TiPtSn in F-43m, on the lattice of TiPtGe | DFT (LDA) | calculated lowest direct band-gap energy E_dir 1.830 eV
Cs2PtCl2Br2 in Pmm2, ε_biax = -3% in the (001) plane | DFT (LDA) | calculated lowest direct band-gap energy E_dir 1.663 eV
Cd5Se3Te2 in R3m, -1.5% uniaxial strain along [0001] | N12 | calculated lowest direct band-gap energy E_dir 0.250 eV; vs measured: CdSe0.6Te0.4 (hexagonal, P63mc): band gap = 1.55 eV (film, optical absorption)
ordered ZnS0.4Se0.2Te0.4 in R3m, uniaxial [1-100] strain of +0.5% | GW (G₀W₀@PBEsol) | calculated lowest direct band-gap energy E_dir 1.182 eV
3C-carborundum in F-43m, strained +2.25% in shear between [110] and [001] | DD-RSH-CAM | calculated lowest direct band-gap energy E_dir 5.833 eV; vs measured: unstrained SiC (cubic, F-43m): smallest direct gap = 6.0 eV (300 K)
hexagonal moly disilicide | DFT-PBEsol (remark: doubtful: the gap is so narrow that the bands may be crossed or inverted) | calculated lowest direct band-gap energy E_dir 0.533 eV
K2HgSnSe4 in I-42m, ε_biax = +3% in the (001) plane | DFT-HSE06 | calculated lowest direct band-gap energy E_dir 2.467 eV | E(ε) − E(0) 6.686 meV atom⁻¹ | average in-plane stress (σ_xx + σ_yy)/2 (tensile > 0) 1.126 GPa
magnesite (MgCO3) in R-3c, at 5 GPa | DFT (LDA) | calculated lowest direct band-gap energy E_dir 5.620 eV
plumbous bromide in P3m1 | DFT-HSE06 | calculated lowest direct band-gap energy E_dir 3.458 eV; vs measured: PbBr2 (Pnma): band gap = 4.1 eV (8 K, two-photon excitation spectroscopy)
Ag3SiF7 in Cm, ε_biax = +3% in the (100) plane | DFT-HSE06 | calculated lowest direct band-gap energy E_dir 3.333 eV
Ba2LuPO6 in Fm-3m, ε_biax = -0.8% in the (001) plane | HISS+SOC | calculated lowest direct band-gap energy E_dir 7.099 eV | E(ε) − E(0) 1.754 meV atom⁻¹ | average in-plane stress (σ_xx + σ_yy)/2 (tensile > 0) -2.873 GPa
SrScCuTe3 in P21/m | HISS+SOC | calculated lowest direct band-gap energy E_dir 1.013 eV